ordered Sn0.5Ge0.5S1.5Se0.5 in P3m1 (1 + 1 superlattice) was studied in PBE0 (remark: doubtful: the step to a band edge, which was taken from another method's bands, may not hold here), where its calculated band gap equals 0.93 eV.

Heusler Co2MnSb in Fm-3m was studied in RPBE, where its calculated band gap equals 0.00 eV.

Within r2SCAN+D3(BJ), ordered HfSSe0.5Te0.5 in Cm is found to have a calculated band gap of 0.00 eV.

A two-dimensional structure of ordered In0.5Ga0.5S was studied in HSE06@PBE, where its calculated band gap equals 2.80 eV.

AuPd in P-6m2 was studied in r2SCAN, where its calculated band gap equals 0.00 eV.

Within SCAN, Pt3Pb2TeS in R3m is found to have a calculated band gap of 0.00 eV.

2H-CuAlO2 in P63/mmc was studied in r2SCAN, where its calculated band gap equals 2.30 eV.

Within PBEsol, chalcopyrite copper gallium selenide in I-42d is found to have a calculated band gap of 0.00 eV. As measured, CuGaSe2 (I-42d) has a band gap of 1.68 eV (chalcopyrite).

Within rSCAN, ordered In0.5Al0.5P in P-4m2 is found to have a calculated band gap of 1.90 eV. In the lab, In0.5Al0.5P (alloy, F-43m) shows a smallest direct gap of 2.69 eV (film, 5 K).

NiMnCo4Fe2 in P4/mmm (1 + 1 superlattice) was studied in PBEsol (remark: doubtful), where its calculated band gap equals 0.00 eV.

ordered W0.5Mo0.5SeTe in P3m1 was studied in HSE06@PBE, where its calculated band gap equals 1.10 eV.

A two-dimensional structure of ordered In0.5Ga0.5Se0.5Te0.5 (two layers, turned 180°, Te over In) was studied in HSEsol, where its calculated band gap equals 1.67 eV.